Computed values

Crystal  Space group  experiment  Method  Remark  Result
NaLaGeSe<sub>4</sub>  Ama2, orthorhombic  -  r2SCAN+rVV10  -  volumetric mass density 4.93 g/cm³; energy relative to the most stable decomposition products -4 meV per atom; E<sub>coh</sub> 4.20 eV/atom
K<sub>2</sub>Au<sub>3</sub>Ge<sub>5</sub>  Ibam, orthorhombic  -  DFT-PBE  -  volume 22.8 A^3/atom
ScNiAl5  P4/mmm  -  DFT-r2SCAN  -  r2SCAN electron-phonon resistivity at 300 K in the lowest-resistivity direction 7.76 μΩ-cm; maximum-to-minimum directional resistivity ratio from the r²SCAN functional 2.47; phonon contribution to the electrical resistivity at 77 K (Ziman formula) 0.82 μΩ-cm; temperature coefficient of the phonon-limited resistivity at 300 K in r2SCAN 0.40 % per K; Drude momentum relaxation time at T = 300 K calculated with r²SCAN 19.8 fs; ħω_p (r²SCAN) 5.06 eV
La<sub>2</sub>Th  P-3m1, trigonal  -  DFT-PBEsol  -  ω<sub>log</sub> 7.2 meV; clean-limit London penetration depth 60 nm; clean-limit coherence length 17 nm; superconducting gap variation over the Fermi surface 31 %; λ⟨ω²⟩ 103 meV²
Ti3Ni16Ru4P6  Cm  -  DFT-r2SCAN  -  enthalpy of formation -0.55 eV/atom
Sb(NH<sub>2</sub>)S  Immm, orthorhombic  -  r2SCAN with independent particles and optB86b-vdW's gap, where absorption reaches 1 per μm  by direct transitions alone, 0.03 eV above the indirect gap  absorption onset (α = 1 μm⁻¹) 0.42 eV
AgAlS<sub>2</sub> (silver aluminum sulfide)  P3m1, trigonal  volume = 18.14 Å³/atom (diffraction)  DFT-r2SCAN  -  volume 18.4 A^3/atom
3R-gallium selenide  -  GaSe (phase not stated): electronic permittivity = 6.55, size of the birefringence = 0.373 (single crystal, negative (ne < no)), refractive index = 3 (at 514 nm)  an independent-particle absorption spectrum (r2SCAN, shifted to HSE06's gap)  -  ion-clamped dielectric constant within the independent-particle approximation (IPA) 6.79; static birefringence Δn (IPA) 0.089; independent-particle refractive index in the long-wavelength limit 2.61; spread of the absorption onset energy E<sub>onset</sub> between polarisations 1.12 eV; calculated energy of the absorption threshold above the fundamental gap 0.27 eV